Computed values

Calculations on Zn₂Cd₃MgS₆ (space group P3m1, trigonal) (-3% biaxial strain in the (11-20) plane) with LAK yield a calculated Eg (direct) of 2.301 eV.

Calculations on LaAgF4 (space group P4/mmm) with PBEsol+U+D3(BJ) yield an elastic stiffness coefficient c33 of 104.9 GPa, an elastic stiffness coefficient c44 of 17.66 GPa, a νH of 0.357, a polycrystalline longitudinal elastic wave velocity vl of 4.508 km/s, a speed of sound (shear waves, polycrystal) of 2.126 km/s and a Debye temperature from elastic constants of 286.7 K.

Calculations on Ni₂TiSi₃ (space group R3m, rhombohedral) (at 3 GPa) with PET-OMAD-S (machine-learned potential) yield a cell volume per atom of 13.3 Å3/atom.

With r2SCAN, we obtain for ordered Sb₂Se₀.₅Te₂.₅ (space group Imm2, orthorhombic) a cell volume per atom of 31.0 Å3/atom.

With rVV10, we obtain for joséite-B (Bi₄Te₂S) (remark: without LO-TO splitting) a highest optical phonon frequency at Γ of 181 cm-1.

Calculations on LiHfCoGe (space group F-43m) (on the lattice of LiHfIrGe) with r2SCAN yield a net spin moment of 0.00 μB per atom.

With r2SCAN, we obtain for CSi₇ (space group P4̄m2, tetragonal) a DOS within ~0.2 eV of EF of 0.025 states/eV per atom.

Calculations on Mg₂SiS₄ (space group P3̄m1, trigonal) (-2% uniaxial strain along [11-20]) with PBE0 yield a calculated Eg (direct) of 4.134 eV.

In the lab, SbF3 (Ama2) shows a volume of 16.76 Å³/atom (diffraction). Calculations on SbF₃ (space group Ama2, orthorhombic) with r²SCAN+D3(BJ) yield a cell volume per atom of 15.3 Å3/atom.

Calculations on Ni₂CoGe₄ (space group R3̄m, rhombohedral) with vdW-DF2 (remark: doubtful: it includes the strain energy of another functional's geometry) yield a formation energy from the elements of 0.07 eV atom⁻¹.

Calculations on Sn₂GeC (space group P6̄m2, hexagonal) with PBEsol yield a DOS within ~0.2 eV of EF of 0.426 states/eV per atom.

With r2SCAN, we obtain for LiHg₉ (space group Pmmm, orthorhombic) a DOS within ~0.2 eV of EF of 0.268 states/eV per atom.